DFT results

[r2SCAN] BaCoMnP2 (space group I-4m2) (remark: doubtful: the cells may be in different spin or electronic states, so their differences needn't come from the stated change): lattice constant a = 3.803 Å, lattice constant c = 12.40 Å, density = 5.798 g/cm³, mean distance to the nearest neighbour = 2.428 Å
[HSE06+D3] SiHF3 (space group Cmc21): lattice constant a = 5.871 Å, lattice constant b = 6.269 Å, lattice constant c = 8.516 Å, density = 1.824 g/cm³, mean distance to the nearest neighbour = 1.528 Å, shortest distance from H to its first shell of neighbours = 1.451 Å
[r2SCAN] NbV2 (space group Fd-3m): lattice constant a = 7.126 Å, density = 7.150 g/cm³, mean distance to the nearest neighbour = 2.664 Å
[r2SCAN] F6RhZn (space group R-3), +0.8% biaxial strain in the (0001) plane: lattice constant a = 5.018 Å, lattice constant c = 13.58 Å, density = 4.747 g/cm³, mean distance to the nearest neighbour = 1.932 Å, shortest distance from Rh to its first shell of neighbours = 1.920 Å, longest distance from Rh to its first shell of neighbours = 1.920 Å
[HSE06] In2AlP2As (space group Cm), at 0.5 GPa: lattice constant a = 21.32 Å, lattice constant b = 4.110 Å, lattice constant c = 7.119 Å, density = 4.441 g/cm³, mean distance to the nearest neighbour = 2.460 Å, shortest distance from In to its first shell of neighbours = 2.518 Å
[r2SCAN] orthorhombic Cu2GeSe3, -0.5% biaxial strain in the (010) plane: lattice constant a = 3.967 Å, lattice constant b = 11.77 Å, lattice constant c = 5.510 Å, density = 5.638 g/cm³, mean distance to the nearest neighbour = 2.382 Å, shortest distance from Se to its first shell of neighbours = 2.374 Å [experiment: Cu2GeSe3 (Imm2): a = 5.589, c = 5.485 Å (298 K, on the paper's own axes); unstrained Cu2GeSe3 (Imm2): density = 5.57 g/cm³]
[r2SCAN+D3(BJ)] CF5NS2 (space group P-1): lattice constant a = 4.756 Å, lattice constant b = 7.269 Å, lattice constant c = 7.807 Å, density = 2.296 g/cm³, mean distance to the nearest neighbour = 1.500 Å, shortest distance from N to its first shell of neighbours = 1.218 Å [experiment: a = 4.851, b = 7.407, c = 7.946 Å (single crystal, low-temperature single-crystal X-ray diffraction, on the paper's own axes)]
[r2SCAN] Ga2LaMgNi2 (space group P-3m1): lattice constant a = 4.201 Å, lattice constant c = 7.067 Å, density = 6.456 g/cm³, mean distance to the nearest neighbour = 2.606 Å, shortest distance from Ga to its first shell of neighbours = 2.455 Å, longest distance from Ga to its first shell of neighbours = 2.468 Å
[r2SCAN] AsPS4Sc6 (space group C2/m): lattice constant a = 19.35 Å, lattice constant b = 3.732 Å, lattice constant c = 6.473 Å, density = 3.798 g/cm³, mean distance to the nearest neighbour = 2.617 Å, β of the conventional cell = 109.5 °
[r2SCAN] La2Br4ICl (space group Amm2), at 4 GPa: lattice constant a = 9.121 Å, lattice constant b = 4.255 Å, lattice constant c = 11.81 Å, density = 5.503 g/cm³, mean distance to the nearest neighbour = 2.998 Å, shortest distance from Cl to its first shell of neighbours = 2.851 Å
[r2SCAN] AgLu2Pd (space group P4/mmm), +1.5% uniaxial strain along [110]: lattice constant a = 3.483 Å, lattice constant c = 6.972 Å, density = 11.08 g/cm³, mean distance to the nearest neighbour = 2.978 Å, shortest distance from Pd to its first shell of neighbours = 2.957 Å, longest distance from Pd to its first shell of neighbours = 2.996 Å
[r2SCAN+D3(BJ)] Hf6Se3Te (space group Amm2), +1% biaxial strain in the (001) plane: lattice constant a = 5.096 Å, lattice constant b = 5.096 Å, lattice constant c = 17.21 Å, density = 10.67 g/cm³, mean distance to the nearest neighbour = 2.770 Å, shortest distance from Te to its first shell of neighbours = 2.891 Å